First-principles data

| crystal | symmetry | system | theory | theoretical E_gap [eV] | lab value |
|---|---|---|---|---|---|
| orthorhombic Co2Ni | Pnma | - | SOGGA | 0.0 | - |
| rhombohedral NbMoS4 | R3m | 1 + 1 superlattice | HSE06+D3(BJ) | 0.0 | - |
| wurtzite GaSb | P63mc | - | HSEsol | 0.6 | GaSb (P63mc): band gap = 0.84 eV (nanostructure, monochromated valence EELS onset) |
| FeAuGa2 | Pmma | - | HISS | 0.0 | - |
| rhombohedral WB2 | R-3m | - | WC | 0.0 | WB2 (P63/mmc): band gap = 0 eV (metallic, no gap) |
| tetragonal CaYSeS | P4mm | 2 + 2 superlattice | r2SCAN+SOC | 0.0 | - |
| KGdSe2 | R-3m | - | TPSSh | 2.3 | - |
| MgCdScN | P2/m | 1 + 1 superlattice | HSE06 hybrid DFT | 0.0 | - |
| hexagonal ordered Zr0.5Ti0.5Te | P-6m2 | 1 + 1 superlattice | sX-LDA | 0.0 | - |
| monoclinic Ag2ScAlO4 | P2/c | 2 + 2 superlattice | r2SCAN meta-GGA | 2.1 | - |
| orthorhombic TaNi3 | Pmmn | - | TM | 0.0 | - |
| AlGaN2 | R3m | 1 + 1 superlattice | AM05 | 2.7 | - |
| trigonal Na2SrS2 | P-3m1 | - | HSE06 hybrid DFT | 4.0 | - |
| tetragonal Sc2Pt2Pd2ZnCd | P-4m2 | 2 + 2 superlattice | BEEF-vdW | 0.0 | - |
| monoclinic ZnCdSb2P2 | Pm | 1 + 1 superlattice | HSE06 hybrid DFT | 0.0 | - |
| CoAgCu4 | Amm2 | 1 + 1 superlattice | HISS | 0.0 | - |
| CoNiSi2 | P21/m | 1 + 1 superlattice | LAK | 0.0 | - |
| orthorhombic Co4NiPt | Pmn21 | 2 + 2 superlattice | SOGGA | 0.0 | - |
| Mg4PdPtCu6 | R-3m | 1 + 1 superlattice | HSE06 hybrid DFT | 0.0 | - |
| tetragonal LaPrS2Cl2 | P4mm | 1 + 1 superlattice | LDA+U+SOC | 0.7 | - |
| orthorhombic Ti2Cu5Ni5 | Pmmm | 1 + 1 superlattice | BEEF-vdW | 0.0 | - |
| Mg2Zn2SSe3 | P-421m | 2 + 2 superlattice | r2SCAN50 | 5.5 | - |
| hexagonal TiZnGa | P63/mmc | - | HSEsol | 0.0 | - |
| tetragonal Ga2S2Te | I41md | - | TASK | 3.1 | - |